DFT-r2SCAN run on Pb6OTe5 (C2/m) (remark: doubtful: it includes the strain energy of another functional's geometry) finished: E_f = -0.5 eV per atom
SevenNet-l3i5 (machine-learned potential) run on Ta2NbPO10 (Pmm2) finished: E_f = -2.3 eV per atom
PET-OMAD-S (machine-learned potential) run on ordered Cd0.2Zn0.8Se (I-4m2) finished: E_f = -0.6 eV per atom
PW91 run on SnSi5Ge6 (Pm) (remark: doubtful: it includes the strain energy of another functional's geometry) finished: E_f = 0.1 eV per atom
DFT-PBE run on CrFeBSb (Pmn21) finished: E_f = 0.2 eV per atom
DFT-PBE run on ZnGe2HfO5 (P3m1) (remark: doubtful: it includes the strain energy of another functional's geometry) finished: E_f = -1.7 eV per atom
PBE+D3(BJ) run on Mo2S3Te (P-3m1), P3m1 order with 5% unlike pairs finished: E_f = -0.8 eV per atom
rev-vdW-DF2 run on ordered WS0.25Te1.75 (Pm) finished: E_f = -0.1 eV per atom
PET-OMat-S (machine-learned potential) run on ordered Ge0.875Sn0.125 (P3m1) finished: E_f = 0.0 eV per atom
rev-vdW-DF2 run on InB2N3 (C2/m) finished: E_f = -0.5 eV per atom
SevenNet-0 (machine-learned potential) run on Li3In2 (P-3m1) finished: E_f = -0.2 eV per atom; vs measured: Li3In2 (R-3m): formation enthalpy -130.5 kJ/mol (298 K, solution calorimetry in liquid tin)
SevenNet-0 (machine-learned potential) run on BaSc2HfO6 (I-42m) finished: E_f = -3.3 eV per atom